Calculations on Ca1 Cl6 Ge1 Na2 (R3) ((0001) biaxial strain, ε = -2.25%) with PBEsol yield a lowest Γ-point phonon frequency excluding acoustic modes (imaginary reported as negative) of 74.61 cm^-1, a relative permittivity εr (electronic contribution, averaged over directions) of 3.357, a static refractive index n(0) averaged over directions of 1.832 and an optical birefringence (extraordinary minus ordinary) of 0.025.
With PET-OMat-S (machine-learned potential), we obtain for Be1 Mn3 O6 (R3) a lowest Γ-point phonon frequency excluding acoustic modes (imaginary reported as negative) of 173.9 cm^-1.
With r2SCAN, we obtain for kesterite Cu2ZnSnSe4 (I-4) a lowest Γ-point phonon frequency excluding acoustic modes (imaginary reported as negative) of 60.96 cm^-1, an orientation-averaged phonon thermal conductivity at 300 K of 7.075 W/mK, a 300 K lattice thermal conductivity (LTC) transverse to the c axis of 6.937 W/mK, a c-axis lattice thermal conductivity at 300 K of 7.352 W/mK and an isotopically pure lattice thermal conductivity κ_pure at 300 K, averaged over x, y and z of 7.146 W/mK. Experiment gives it a thermal conductivity of 3.3 W/(m K) (300 K) and a thermal conductivity of 3.75 W/(m K) (at slightly above 300 K, on a pressed powder).
With PBEsol, we obtain for ordered In0.5Al0.5P (P-4m2) ((001) biaxial strain, ε = +3%) a lowest Γ-point phonon frequency excluding acoustic modes (imaginary reported as negative) of 100.8 cm^-1, an orientation-averaged phonon thermal conductivity at 300 K of 32.12 W/mK, a 300 K lattice thermal conductivity (LTC) transverse to the c axis of 36.70 W/mK, a c-axis lattice thermal conductivity at 300 K of 22.96 W/mK and an isotopically pure lattice thermal conductivity κ_pure at 300 K, averaged over x, y and z of 32.20 W/mK.
Calculations on Nb1 Pt4 (I4/m) with vdW-DF2 yield a lowest Γ-point phonon frequency excluding acoustic modes (imaginary reported as negative) of 78.15 cm^-1.
Calculations on Al2 Mn1 (P6/mmm) with SevenNet-l3i5 (machine-learned potential) (remark: not the ground state) yield a lowest Γ-point phonon frequency excluding acoustic modes (imaginary reported as negative) of -121.2 cm^-1.
With PBEsol, we obtain for MgBeHg2Te4 (I-42m) a lowest Γ-point phonon frequency excluding acoustic modes (imaginary reported as negative) of 30.94 cm^-1.
With PBEsol, we obtain for La4 Lu2 O9 (P-3m1) a lowest Γ-point phonon frequency excluding acoustic modes (imaginary reported as negative) of 47.61 cm^-1, a relative permittivity εr (electronic contribution, averaged over directions) of 4.828, a static refractive index n(0) averaged over directions of 2.197 and an optical birefringence (extraordinary minus ordinary) of -0.028.
With PBEsol, we obtain for As2 Ba3 N8 O6 P4 (P-1) ([001] axis strained uniaxially by -2.4%) a lowest Γ-point phonon frequency excluding acoustic modes (imaginary reported as negative) of 50.92 cm^-1, a relative permittivity εr (electronic contribution, averaged over directions) of 4.047 and a static refractive index n(0) averaged over directions of 2.012.
Calculations on Au3Cu5 (Cmmm) (+2.4% biaxial strain in the (001) plane, other dimensions held) with MACE-MPA-0 (machine-learned potential) yield a lowest Γ-point phonon frequency excluding acoustic modes (imaginary reported as negative) of 56.24 cm^-1.
Calculations on Ba1 La1 P2 Pd2 (P-3m1) with r2SCAN yield a lowest Γ-point phonon frequency excluding acoustic modes (imaginary reported as negative) of 68.68 cm^-1.
With r2SCAN, we obtain for Nb1 Ru3 (P63/mmc) a lowest Γ-point phonon frequency excluding acoustic modes (imaginary reported as negative) of -78.96 cm^-1.
Calculations on Nb2 S2 Se4 Ta1 (P3m1) with rVV10 yield a lowest Γ-point phonon frequency excluding acoustic modes (imaginary reported as negative) of 21.15 cm^-1.
With r2SCAN+D3(BJ)-ATM, we obtain for LiNbO3-type ZnTiO3 ([0001] axis strained uniaxially by -3%) a lowest Γ-point phonon frequency excluding acoustic modes (imaginary reported as negative) of 129.3 cm^-1, a relative permittivity εr (electronic contribution, averaged over directions) of 5.641, a static refractive index n(0) averaged over directions of 2.375 and an optical birefringence (extraordinary minus ordinary) of -0.162.
With PBEsol, we obtain for wurtzite InP (shear strain of +3% between the [11-20] and [0001] directions) a lowest Γ-point phonon frequency excluding acoustic modes (imaginary reported as negative) of 50.12 cm^-1.
Calculations on cubic antiperovskite Ca3GeO (Pm-3m) ([001] axis strained uniaxially by +1.5%) with HSE06 yield a lowest Γ-point phonon frequency excluding acoustic modes (imaginary reported as negative) of 100.9 cm^-1.